Computed values

## PbAgSeF (space group P4/nmm), -2% (001) biaxial strain
HSE results
strain normal to the (001) plane: 2.532 %

## PbGe3C2 (space group P3m1), -1.5% (11-20) biaxial strain
LDA results
density of states within about 0.2 eV of the Fermi level: 0.122 states/eV per atom

## 2H-tantalum disulphide (space group P63/mmc)
MACE-MPA-0 (machine-learned potential) results
remark: doubtful: it includes the strain energy of another functional's geometry
energy relative to the P42/mnm structure: -170.8 meV/atom

## HfO2 (space group Pa-3), on the lattice of PtO2
r²SCAN results
mean distance to the nearest neighbour: 2.014 Å
mean distance from the Hf site to its 6 nearest neighbours: 2.014 Å

## Cu2ZnGeS4 (CZGeS) (space group Ama2), -3% (001) biaxial strain
HLE17 results
remark: doubtful: the result may owe much to the strain of another method's geometry
calculated smallest direct gap: 0.923 eV
observed: unstrained Cu2ZnGeS4 (Pmn21): smallest direct gap = 2.38 eV (300 K, electrolyte electroreflectance)

## Ga6Sr4O12S (space group I-43m)
GGA-PBEsol results
mean electron effective mass: 0.41 m_e

## Cd2Nb2O7 (cadmium niobate) (space group C2/m)
HSE results
formation energy: -2.25 eV/atom

## SiGe2N4 (space group P21/m)
r²SCAN results
lattice constant a: 7.877 Å
lattice constant b: 3.020 Å
lattice constant c: 7.900 Å
density: 4.661 g/cm³
mean distance to the nearest neighbour: 1.774 Å
β of the conventional cell: 119.6 °

## SnZn2SiAs4 (space group I-42m)
r²SCAN results
remark: doubtful
mean electron effective mass: 0.15 m_e

## Fe9Mo3Co2 (space group Amm2), at 15 GPa
GGA-PBEsol results
net magnetic moment: 1.32 μB/atom

## Al3ReTi2Sc2 (space group I-4m2)
PET-OMat-S (machine-learned potential) results
shear modulus (Hill average): 49.02 GPa
Young's modulus (Hill average): 128.4 GPa
elastic constant C11: 222.5 GPa
elastic constant C12: 23.00 GPa
elastic constant C13: 96.89 GPa
elastic constant C33: 137.2 GPa

## Pb2NaRbP2 (space group P3m1)
GGA-PBEsol results
remark: doubtful
mean electronic relative permittivity: 11.56
long-wavelength refractive index (mean over directions): 3.401